Simulation summary

compound	symmetry	system	observed	functional	remark	result
Co3GdSi2	Imma	-	-	r2SCAN+DMFT at 600 K with a fixed double counting, paramagnetic, with an assumed rate for phonons	with mostly assumed scattering	resistivity at 600 K by DMFT 96 μΩ cm; Seebeck coefficient at 600 K by DMFT -1.6 μV/K
Cu6Zr5	Cmmm	-	-	DFT-r2SCAN	the magnetic order is undecided	largest atomic moment 0.13 μB; magnetisation 0.03 T; size of the spin polarisation at Fermi level 9 %; lead of parallel spins over the best other order 1 meV per magnetic atom
PbZn2GeAs4	I-4	-	-	DFT-r2SCAN	-	net moment 0.00 μB per atom
LiNaAs2S4	P1	anion: S	-	r2SCAN+rVV10	-	energy of hydrolysis to H2S 0.02 eV per H₂O
Th2Se5	Pbcn	-	-	r2SCANh	-	net moment 0.00 μB per atom
W2Ag2O7	P-1	-	-	HSE06, with r2SCAN's spin-orbit correction	relaxed again to a volume 8% smaller than its try's	calculated band gap in the photodiode 3.65 eV
BeCd3Se4	P-43m	-	-	DFT-r2SCAN	-	net moment 0.00 μB per atom
AlZn3Zr2	Pmm2	-	-	DFT-r2SCAN	-	calculated band gap 0.00 eV
α-V2Zn2O7	C2/c	-	V2Zn2O7 (C2/m): volume = 12.71 Å³/atom (diffraction)	DFT-r2SCAN	-	volume 13.2 Å³ per atom
InMgAgSe3	Cm	-	-	DFT-r2SCAN	-	bulk modulus 49 GPa
TaAgRb2S4	Fddd	-	-	r2SCAN+rVV10	-	density 4.21 g/cm³; energy above competing phases -10 meV/atom; cohesive energy 4.39 eV/atom
MnCr2O4	Fd-3m	-	-	Boltzmann equation in r2SCAN+U	without scattering by spins	ratio of the best direction's lattice thermal conductivity to the worst's at 300 K by the Boltzmann equation in r2SCAN+U 1.00; lattice thermal conductivity in its worst direction at 300 K by the Boltzmann equation in r2SCAN+U 36.01 W/(m K); mean lattice thermal conductivity in r2SCAN+U at 300 K 36.0 W/(m K)
Sn3RhNb12	Pmmm	-	-	DFT-r2SCAN	-	spin polarisation of the current, negative for the minority spin 0.00 %; lowest plasma frequency of any direction 1.87 eV; highest plasma frequency of any direction 2.39 eV; resistivity times mean free path 22.4 10⁻¹⁶ Ω m²; resistivity times mean free path, along the best axis 19.4 10⁻¹⁶ Ω m²; resistivity times mean free path, along the worst axis 29.9 10⁻¹⁶ Ω m²
CoCrSi	Pnma	(013) face	-	DFT-r2SCAN	-	surface energy 2.53 J/m²
BiSb2Te3	P-3m1	-	-	r2SCAN+rVV10	-	volume 33.3 Å³ per atom
Li2LaTa2O7	I4/mmm	(101) surface	-	DFT-r2SCAN	-	surface energy 1.10 J/m²
Ta8Cr3O24	Pmm2	-	-	r2SCAN+U	the magnetic order is undecided	largest atomic moment 2.64 μB; magnetisation 0.09 T; size of the spin polarisation at Fermi level 1 %; lead of parallel spins over the best other order -6 meV per magnetic atom
TiLi2O3	C2/m	element: Ti	-	harmonic phonons in HSE06 (as a correction to r2SCAN's)	-	lowest optical phonon at Γ (negative if imaginary) by HSE06 74 cm⁻¹; highest phonon at Γ without the LO shift by HSE06 692 cm⁻¹; lowest phonon among the waves that double the cell (negative if imaginary) by HSE06 79 cm⁻¹; most imaginary phonon (negative, or 0 if there is none) by HSE06 0 cm⁻¹; top of the phonon spectrum by HSE06 777 cm⁻¹; mean phonon frequency by HSE06 387 cm⁻¹
In8Co	P-62m	-	-	DFT-r2SCAN	-	volume 23.5 Å³ per atom
InSCl	P2_1/c	-	-	r2SCAN+rVV10	-	density 4.12 g/cm³; energy above competing phases -5 meV/atom; cohesive energy 3.43 eV/atom
Hf5Sb4	P6_3/mcm	-	-	r2SCAN, from the Fermi surface	-	mean plasma frequency 3.24 eV
TiYP	P4/nmm	-	-	DFT-r2SCAN	-	calculated band gap 0.00 eV
α-Ga2O3	R-3c	(0001) surface	-	DFT-r2SCAN	-	surface energy 1.23 J/m²
orthorhombic Sr2Si	-	temperature: 900, carriers: electrons, doping: 19	-	DFT-r2SCAN	-	ratio of the best axis's peak power factor with electrons at 900 K by AMSET to the worst axis's at that doping 1.8; peak figure of merit with electrons at 900 K for an assumed lattice 0.44; electrons' deformation potential 2.9 eV; electronic permittivity, as AMSET was given it 12.4; static permittivity, as AMSET was given it 25.0; polar phonon's effective energy 25 meV